NbMnPd6 intermetallic [P4/mmm] | r²SCAN, at 300 K with vibrations | equilibrium volume at 300 K (r2SCAN + phonons): 15.33 A^3/atom
lithium orthogermanate (Li4GeO4) [Cmcm] | r²SCAN, at 300 K with vibrations | equilibrium volume at 300 K (r2SCAN + phonons): 9.74 A^3/atom; vs expt.: volume 9.60 Å³/atom (diffraction)
Y2AgZn16 [R3m] | r²SCAN, at 300 K with vibrations | equilibrium volume at 300 K (r2SCAN + phonons): 15.90 A^3/atom
Be2SnSiP4 [I-4] | r²SCAN, at 300 K with vibrations | equilibrium volume at 300 K (r2SCAN + phonons): 18.40 A^3/atom
lanthanum titanium sulfide LaTi4S8 [R-3m] | r²SCAN, at 300 K with vibrations | equilibrium volume at 300 K (r2SCAN + phonons): 21.97 A^3/atom
ordered Ga0.5Al0.5Sb [R3m] | r²SCAN+rVV10, at 300 K with vibrations | equilibrium volume at 300 K (r2SCAN + phonons): 29.01 A^3/atom
Sc3Ir intermetallic [Pnma] | r²SCAN, at 300 K with vibrations | equilibrium volume at 300 K (r2SCAN + phonons): 21.62 A^3/atom
La4CoNi intermetallic [P2_1/m] | r²SCAN, at 300 K with vibrations | equilibrium volume at 300 K (r2SCAN + phonons): 29.36 A^3/atom
Mg2Si [Fm-3m] | r²SCAN, at 300 K with vibrations | equilibrium volume at 300 K (r2SCAN + phonons): 21.54 A^3/atom; vs expt.: volume 21.22 Å³/atom (diffraction)
CsCl-type YAl | r²SCAN, at 300 K with vibrations | equilibrium volume at 300 K (r2SCAN + phonons): 23.66 A^3/atom
Hf2ZrC3 [P-3m1] | r²SCAN, at 300 K with vibrations | equilibrium volume at 300 K (r2SCAN + phonons): 12.79 A^3/atom
Sc3SeS2 [P-3m1] | r²SCAN, at 300 K with vibrations | equilibrium volume at 300 K (r2SCAN + phonons): 18.80 A^3/atom